- ilmenite-type zinc metasilicate, [0001] axis strained uniaxially by +2.4%: HSE06 (remark: doubtful) harmonic mean of the directional hole effective masses 1.908 m₀
- PtCo3Mn4 [P4/mmm, tetragonal]: LDA density of states N(E) averaged over approximately EF ± 0.2 eV 1.011 states/eV per atom, DOS spin polarization near EF 41.01 %, VRH shear modulus G 85.23 GPa, VRH-averaged elastic modulus E 225.5 GPa, elastic constant C11 281.0 GPa, elastic constant C12 128.3 GPa
- Re4Cr3 [I4/mmm, tetragonal]: MACE-MPA-0 (machine-learned potential) average volume per atom 13.6 Å³ per atom
- PbIn2 [Fm-3m, cubic]: PBEsol average volume per atom 31.4 Å³ per atom
- dinickel silicide [Pnma, orthorhombic], -2.25% biaxial (100) strain at constant perpendicular cell length: r2SCAN+rVV10 density of states N(E) averaged over approximately EF ± 0.4 eV 0.364 states/eV per atom, E_strained − E_unstrained 19.92 meV/atom, average in-plane stress (tensile positive) -14.26 GPa
- alpha-germanium monoselenide, [010] axis strained uniaxially by -1.5%: TM theoretical energy band gap 0.81 eV [expt.: unstrained GeSe (Pnma): band gap 1.08 eV (powder, optical reflectance)]
- Al2HgAgO4 [P-6m2, hexagonal]: SCAN E_form -2.17 eV/atom
- Al2Mn3Si [Cmmm, orthorhombic]: LDA density of states N(E) averaged over approximately EF ± 0.2 eV 0.632 states/eV per atom, DOS spin polarization near EF -31.05 %, maximum local spin moment 2.086 μ_B
- Al6Ag2CoRu [P3m1, trigonal], at the lattice parameters of RuCoCu2Al6: SG4 density of states N(E) averaged over approximately EF ± 0.2 eV 0.318 states/eV per atom
- magnesium aluminum oxide spinel [Fd-3m, cubic], [111] axis strained uniaxially by +0.75%: PBEsol power reflection coefficient at 589 nm 7.977 %, n(589 nm) 1.787, extinction coefficient k at 589 nm 0.000, n(193 nm) 2.035, extinction coefficient k at 193 nm 0.212 [expt.: unstrained MgAl2O4 (spinel, Fd-3m): refractive index 1.719 (at 589 nm, natural mineral)]
- Nb7V2 [C2/m, monoclinic], at a pressure of 2 GPa: PBEsol density of states N(E) averaged over approximately EF ± 0.2 eV 1.532 states/eV per atom, VRH shear modulus G 30.54 GPa, VRH-averaged elastic modulus E 86.94 GPa, Voigt-Reuss-Hill Poisson ratio ν_VRH 0.423, polycrystalline longitudinal elastic wave velocity vl 5.212 km s⁻¹, transverse sound velocity vt of the polycrystalline aggregate 1.898 km s⁻¹
- Ge2MnSe4 [C2/m], spins up-up-down: r2SCAN+rVV10 (remark: doubtful) energy relative to the solution from a ferromagnetic initial guess 70.32 meV per Mn atom